## marcasite-type iron diselenide
evGW0 from PBE results
smallest direct gap from eigenvalue self-consistent GW0: 0.82 eV

## tetragonal lithium metaborate (space group P41212)
evGW0 from r2SCAN results
smallest direct gap from eigenvalue self-consistent GW0: 11.53 eV
lab value: LiBO2 (P21/c): optical gap = 7.56 eV (vacuum-UV transmission cutoff)

## tetragonal K4Na2Al2H11 (space group P4mm)
evGW0 from r2SCAN results
smallest direct gap from eigenvalue self-consistent GW0: 3.27 eV

## orthorhombic KLi2F3 (space group Cmc21)
evGW0 from r2SCAN results
smallest direct gap from eigenvalue self-consistent GW0: 12.49 eV

## monoclinic RbLiSi2O5 (space group P21)
evGW0 from r2SCAN results
smallest direct gap from eigenvalue self-consistent GW0: 8.83 eV

## monoclinic Li6AlP3 (space group Cm)
evGW0 from PBE results
smallest direct gap from eigenvalue self-consistent GW0: 2.37 eV

## NaClO4·H2O (space group C2/c)
evGW0 from r2SCAN results
smallest direct gap from eigenvalue self-consistent GW0: 10.43 eV

## scheelite-type barium molybdate(VI) (space group I41/a)
evGW0 from r2SCAN results
smallest direct gap from eigenvalue self-consistent GW0: 6.97 eV
lab value: optical gap = 4.47 eV (scheelite, powder, ball-milled 30 min at 850 rpm, crystallite size 27 nm, UV-Vis absorption)

## hexagonal NaBaP (space group P-62m)
evGW0 from r2SCAN results
smallest direct gap from eigenvalue self-consistent GW0: 1.91 eV

## cubic lithium tetrafluoroberyllate (space group Fd-3m)
evGW0 from PBE results
smallest direct gap from eigenvalue self-consistent GW0: 14.83 eV

## NaAlS2 (space group R-3m)
evGW0 from PBE results
smallest direct gap from eigenvalue self-consistent GW0: 4.84 eV

## orthorhombic Li4GeO3(O2) (space group Pmn21)
evGW0 from r2SCAN results
smallest direct gap from eigenvalue self-consistent GW0: 4.90 eV

## cubic CsK2Bi (space group Fm-3m)
evGW0 from PBE results
smallest direct gap from eigenvalue self-consistent GW0: 1.39 eV

## cubic KPtTlH6 (space group F-43m)
evGW0 from PBE results
smallest direct gap from eigenvalue self-consistent GW0: 4.58 eV

## RhTeI (space group P3m1)
evGW0 from r2SCAN results
smallest direct gap from eigenvalue self-consistent GW0: 1.39 eV

## Ba2O(O2) (space group P4/mmm)
evGW0 from r2SCAN results
smallest direct gap from eigenvalue self-consistent GW0: 3.52 eV

## orthorhombic dipotassium triselenide (space group Cmc21)
evGW0 from r2SCAN results
smallest direct gap from eigenvalue self-consistent GW0: 2.27 eV

## β-trilithium phosphate
evGW0 from r2SCAN results
smallest direct gap from eigenvalue self-consistent GW0: 10.42 eV
lab value: Li3PO4 (γ, Pnma): band gap = 8.0 eV (single crystal)

## orthorhombic MgH(BH4) (space group P212121)
evGW0 from r2SCAN results
smallest direct gap from eigenvalue self-consistent GW0: 9.63 eV

## triclinic Li8Sb2O9 (space group P-1)
evGW0 from r2SCAN results
smallest direct gap from eigenvalue self-consistent GW0: 6.47 eV

## rhombohedral Bi2Ge3Te6 (space group R-3m)
evGW0 from PBE results
smallest direct gap from eigenvalue self-consistent GW0: 0.94 eV
lab value: band gap = 0.24 eV (0 K)

## rhombohedral Zn2GaZr2N5 (space group R3m)
evGW0 from PBE results
smallest direct gap from eigenvalue self-consistent GW0: 3.39 eV

## orthorhombic BeSiN2 (space group Pna21)
evGW0 from PBE results
smallest direct gap from eigenvalue self-consistent GW0: 7.47 eV

## tetragonal RbLiSiP2 (space group P4222)
evGW0 from r2SCAN results
smallest direct gap from eigenvalue self-consistent GW0: 2.99 eV

## orthorhombic dicalcium stannate (space group Pbam)
evGW0 from PBE results
smallest direct gap from eigenvalue self-consistent GW0: 5.18 eV
lab value: band gap = 5.05 eV

## tetragonal potassium hexachloroniobate(V) (space group I-4)
evGW0 from PBE results
smallest direct gap from eigenvalue self-consistent GW0: 4.89 eV

## cubic thallium(I) hexafluorophosphate (space group Pa-3)
evGW0 from r2SCAN results
smallest direct gap from eigenvalue self-consistent GW0: 10.78 eV

## monoclinic Pt2SeBr2 (space group C2/c)
evGW0 from PBE results
smallest direct gap from eigenvalue self-consistent GW0: 1.76 eV

## halite (table salt)
evGW0 from r2SCAN results
smallest direct gap from eigenvalue self-consistent GW0: 8.99 eV
lab value: band gap = 8.9 eV

## tetragonal Zr3TiO8 (space group I-42m)
evGW0 from r2SCAN results
smallest direct gap from eigenvalue self-consistent GW0: 5.95 eV

## anhydrite III (calcium sulphate) (space group P6222)
evGW0 from r2SCAN results
smallest direct gap from eigenvalue self-consistent GW0: 9.79 eV

## NaBC (space group P63/mmc)
evGW0 from PBE results
smallest direct gap from eigenvalue self-consistent GW0: 2.03 eV